C5H10N2F2 (C2/c): theory against experiment

### Volume
| source | value | notes |
|---|---|---|
| r2SCAN+rVV10 | 8.02 Å³/atom | calculated |
| measured | 8.59 Å³/atom | 100 K, diffraction |